DFT results

According to HSE06, Zr3SiO8 (Amm2, orthorhombic) has a calculated smallest direct gap of 5.156 eV.
At the PBEsol level, In2AlN2Sb (P3m1) shows a density of 6.250 g/cm³, a mean distance to the nearest neighbour of 2.142 Å, a lattice constant a of 3.259 Å, a lattice constant c of 11.74 Å and a mean distance from the N site to its 4 nearest neighbours of 2.030 Å.
According to LDA, Cd5ZnSe5Te (Cm, monoclinic) (remark: doubtful: the gap is so narrow that the bands may be inverted) has an electron effective mass of 0.04 m_e.
According to PBEsol, Al3PAs2 (I-4m2, tetragonal) has a volume of 22.1 Å³/atom.
At the PBE level, half-Heusler BiPtLa (F-43m, cubic) shows a bulk modulus of 78 GPa.
Experiment gives Zr (P63/mmc) a volume of 23.28 Å³/atom (diffraction). At the r2SCAN level, α-Zr (P63/mmc, hexagonal) shows a volume of 23.5 Å³/atom.
According to PBEsol, TaLaCd2N4 (I-4m2, tetragonal) (at 3 GPa) has a volume of 13.7 Å³/atom.
According to r2SCAN, AlScO3 (R-3, rhombohedral) has a lowest optical phonon at the zone centre (negative if imaginary) of 237.4 cm⁻¹.
According to PBEsol, TaSi3C2Ge2 (P3m1, trigonal) has a formation energy of 0.13 eV/atom.
According to HSE06@PBE, α-MoCl3 (C2/m, monoclinic) ((001)-plane biaxial strain: -1.2%) has a calculated band gap of 2.67 eV.
At the PET-OMat-S (machine-learned potential) level, Ga2RuMn (P4/mmm, tetragonal) shows an elastic constant C44 of 53.15 GPa, a Poisson's ratio (Hill average) of 0.322, a longitudinal speed of sound in a polycrystal of 4.520 km/s, a transverse speed of sound in a polycrystal of 2.316 km/s and an elastic Debye temperature of 320.4 K.
At the LDA level, B13N2 (R-3m) (at 16 GPa) shows a density of states within about 0.4 eV of the Fermi level of 0.172 states/eV per atom.
At the MS2 level, SnAlNiMn (F-43m, cubic) (remark: doubtful: it includes the strain energy of another functional's geometry) shows a formation energy of 0.07 eV/atom.
According to PET-OMat-S (machine-learned potential), PbGe3 (Cmcm, orthorhombic) has a lowest optical phonon at the zone centre (negative if imaginary) of 28.61 cm⁻¹.
At the PBE level, Ag2YTe2F (Cmmm) (on the lattice of Na2YTe2F) shows a calculated band gap of 0.00 eV.
According to SevenNet-l3i5 (machine-learned potential), Ge2ZrSnO6 (P4/mmm, tetragonal) (remark: without LO-TO splitting) has a highest zone-center phonon of 864 cm-1.
At the PET-OMAD-S (machine-learned potential) level, In7BAs8 (Pmm2, orthorhombic) shows a volume of 26.1 Å³/atom.
According to bond-order (force field), Cd6Se5Te (R3, rhombohedral) (+1% uniaxial deformation along [0001]) has a volume of 28.6 Å³/atom.
At the PBEsol level, Zr8Mo4CN3 (P-3m1) (at 4 GPa) shows a volume of 15.3 Å³/atom.
At the HSE06 level, NbTaNa2O6 (R-3, rhombohedral) shows a calculated smallest direct gap of 3.709 eV.
According to PBEsol, NbZrSc4Ba2O12 (Pm, monoclinic) has a volume of 12.5 Å³/atom.
According to PBEsol, Ni3Ir3FeMn (P-4m2, tetragonal) has a density of states within about 0.2 eV of the Fermi level of 1.117 states/eV per atom, a spin polarisation near the Fermi level of 8.22 % and a largest spin moment on one atom of 2.623 μB.
At the HSE06 level, TiSnPb2O6 (R3m, rhombohedral) (+1.6% uniaxial deformation along [0001]) shows a calculated band gap of 3.95 eV.
According to SevenNet-l3i5 (machine-learned potential), ZrSnS4 (Pc) has a formation energy of -0.79 eV/atom.